Computed values

At the DFT (r2SCAN) level, tetragonal Al2PtNiSi2 [#115] shows a width of the clear window above the lowest plasmon of 0.00 eV, a width of the hyperbolic range of photon energy of 0.00 eV, a chroma C* of 29, a lightness L* of 59, a redness a* of 27 and a yellowness b* of -10.
At the r2SCAN with the coupling to phonons level, tetragonal NiCoNb4 [#124] (spin-orbit: if heavy) shows a Sommerfeld coefficient γ in r2SCAN, with any correction for spin-orbit coupling of 21.68 mJ/(mol K²).
According to DFT (r2SCAN), the (010) surface of monoclinic Ga2Hg3Cu2S2Cl6 [#15] has an ionization energy of 5.13 eV.
At the r2SCAN+rVV10 level, trigonal Pt2PdBa6 [#164] shows a bulk modulus of 15 GPa.
According to Boltzmann equation in PET-MAD, on a structure that the potential relaxed and DFT didn't, NiPdO2 [Pmmm] (temperature: 300) (remark: without scattering by electrons) has a lattice thermal conductivity along b at 300 K by the Boltzmann equation in a learned potential of 99.10 W/(m K) and a lattice thermal conductivity along c at 300 K by the Boltzmann equation in a learned potential of 98.96 W/(m K).
At the hybrid DFT (HSE06) level, cubic Mg6GeSe2S6 [#225] shows a net moment of 0.00 μB/atom.
At the HSE06+D3 level, trigonal Al4GeP4S [#156] shows an energy of formation of -0.59 eV/atom.
According to DFT (r2SCAN), hexagonal nickel selenide [#194] has a volume of 16.2 Å³/atom. As measured, it has a volume of 15.55 Å³/atom (diffraction).